First-principles data

Compound; Space group; Case; Functional; Remark; Result; experiment
AlGaN₂; P3m1; (112̄0) slab, 6.2 Å slab; HSE06@PBE; -; calculated smallest direct gap 3.601 eV; -
Li9Sb2As; Cmcm; -; GGA-PBEsol; -; mean distance from As to its 11 nearest neighbours 2.771 Å; -
C₅Si₄Sn; Cm; neutral Si vacancy (site 3 of 4), vs. pure elements, 30 atoms/cell; GGA-PBEsol; -; defect formation energy 8.0 eV; -
Mg₃O₅Zn₂; Immm; (0 1 0) slab, 4.2 Å slab; HSE06@PBE; -; calculated smallest direct gap 4.043 eV; -
CNa₂SSr₂; P6̄; substitutional Cl impurity at the S site (site 2 of 3), sublattice concentration 1/6; GGA-PBEsol; doubtful: the moment doesn't fit the electron count, so bands are partly filled on this k-mesh; "net spin moment of the cell 0.558 μB; largest spin moment on one atom 0.016 μB"; -
As₃In₅P₂; R3m; (112̄0) slab, 8.5 Å slab; GGA-PBEsol; -; ionization energy 5.0 eV; -
N₃NbTa₂; P6̄m2; substitutional P impurity at the N site (next to 3 Nb and 3 Ta), sublattice concentration 1/12; MACE-MPA-0 (machine-learned potential); -; substitution energy 3.0 eV; -
CdI2-type tin diselenide; -; isolated sheet, number of layers: 2; HSEsol; -; ionization energy 6.5 eV; -
titanium disilicide; -; slab cut parallel to the (001) plane, thickness ~11 Å, Hf replacing the outermost Ti atoms; SCAN; -; density of states within about 0.2 eV of the Fermi level 0.437 states/eV per atom; -
1T-platinum diselenide; -; isolated sheet, 1-layer-thick film; r²SCAN; -; ionization energy 6.0 eV; -
KNaNb2O6; R3; -; GGA-PBEsol; doubtful; hole mass (harmonic mean over directions) 1.690 m_e; -
TiSiC2; R3m; (11-20) surface, 9.6 Å film; LAK; -; ionization energy 4.4 eV; -
Ge₅Sn; P3m1; neutral interstitial H, Ge-rich environment, 24 atoms per supercell; GGA-PBE; -; defect formation energy 1.2 eV; -
Zr2GaBi; Amm2; -; PET-OMat-S (machine-learned potential); -; volume 22 Å³/atom; -
CuPt-type AlInP₂; -; -; HSE06@PBE; -; calculated band gap 2.1 eV; Al0.5In0.5P (alloy, F-43m): smallest direct gap 2.69 eV (film, 5 K)
Al₄AsP₃; R3m; substitutional Se impurity at the P site (site 2 of 3), sublattice concentration 1/12; GGA-PBE; -; "lattice constant a 3.944 Å; lattice constant c 38.45 Å; mean distance from the doped site to its 4 nearest neighbours 2.551 Å; change in volume per atom 0.369 %"; -
wurtzite beryllium oxide; P6₃mc; (101̄0) slab, 4.7 Å slab; PBE0@PBE; -; ionization energy 8.6 eV; -
In₂N₄ScY; R3̄m; (112̄0) slab, 8.3 Å slab; HSEsol; -; calculated smallest direct gap 0.868 eV; -
C₃Ta₂V; I4/mmm; neutral C vacancy (next to 5 Ta and 1 V), supercell size: 30 atoms; r²SCAN; -; "mean outward shift of the defect site's first shell of neighbours 0.076 Å; largest shift of a host atom 0.167 Å"; -
B₆BaLi₂S₁₂Sr; P1; -; GGA-PBE; doubtful; hole mass (harmonic mean over directions) 1.787 m_e; -
F₂H₄N₂Sn; C2/m; isolated sheet, number of layers: 2; HSE06@PBE; -; ionization energy 6.8 eV; -
TaW; Cmmm; (1 0 0) slab, 11.1 Å slab; EAM (force field); -; surface energy 2.6 J/m2; -
marcasite iron disulfide; -; (0 1 0) slab, 5.4 Å slab; HSE; doubtful; calculated band gap 1.5 eV; -
zinc-blende CdSe; F-43m; -; GGA-PBE; -; lattice constant a 6.202 Å; a = 6.084 Å (sphalerite)